We ran r2SCAN+rVV10 on tetragonal TlPaOS₂ [P4/nmm, No. 129] and found that its volume per atom is 19.9 Å³ per atom.
When Ta3W2 [I4/mmm] is calculated with r²SCAN, the volume per atom is 17.1 Å³ per atom.
We ran r²SCAN on cubic Cu₆VO₈Br [Fm3̄m, No. 225] and found that its volume per atom is 11.4 Å³ per atom.
We ran r²SCAN on tetragonal Na₂TlInS₄ [I4̄, No. 82] and found that its volume per atom is 27.2 Å³ per atom.
We ran r²SCAN on Li2CeAs2 [P-3m1] and found that its volume per atom is 21.5 Å³ per atom.
When Li3La3SnSi2 [P-62m] is calculated with r²SCAN, the volume per atom is 24.7 Å³ per atom.
When tetragonal PbSe [I4/m, No. 87] is calculated with r2SCAN+rVV10, the volume per atom is 32.0 Å³ per atom. When PbSe (Fm-3m) is measured, the volume is 28.45 Å³/atom (120 K, diffraction).
When cubic Rb₂NiBr₆ [Fm3̄m, No. 225] is calculated with r2SCAN+rVV10, the volume per atom is 29.1 Å³ per atom.
When Li2BaMn2As3 [P-4m2] is calculated with r²SCAN, the volume per atom is 21.4 Å³ per atom.
We ran r²SCAN on Sc3Tl [Pm-3m] and found that its volume per atom is 23.1 Å³ per atom.
When hexagonal ZrC [P6₃/mmc, No. 194] is calculated with PBE, the volume per atom is 13.8 Å³ per atom. In experiments on ZrC (Fm-3m), the volume is 12.98 Å³/atom (298 K, diffraction).
We ran HSEsol on Ca2TmAgTe4 [Cmmm] and found that its volume per atom is 29.5 Å³ per atom.
When monoclinic Rb₃AsF₆ [C2/m, No. 12] is calculated with r²SCAN, the volume per atom is 20.1 Å³ per atom.
When orthorhombic ordered W₀.₇₅Mo₀.₂₅B [Pmm2, No. 25] is calculated with r²SCAN, the volume per atom is 10.3 Å³ per atom.
When orthorhombic W₂TcCo₂Si [Cmcm, No. 63] is calculated with r²SCAN, the volume per atom is 12.8 Å³ per atom.
We ran r²SCAN on orthorhombic Ni₃O₄ [Cmmm, No. 65] and found that its volume per atom is 9.8 Å³ per atom.